Calculated properties

| crystal | space group | method | volume [Å³ per atom] | measured |
|---|---|---|---|---|
| GaAlTe3 | Cc | DFT (r2SCAN) | 32 | - |
| Sr5Si4 | C2/m | DFT (r2SCAN) | 30 | - |
| lithium chloride | P42/mnm | DFT (r2SCAN) | 21 | LiCl (Fm-3m): volume = 17.00 Å³/atom (diffraction) |
| NbTa3Se8 | P-3m1 | r2SCAN+D3(BJ) | 22 | - |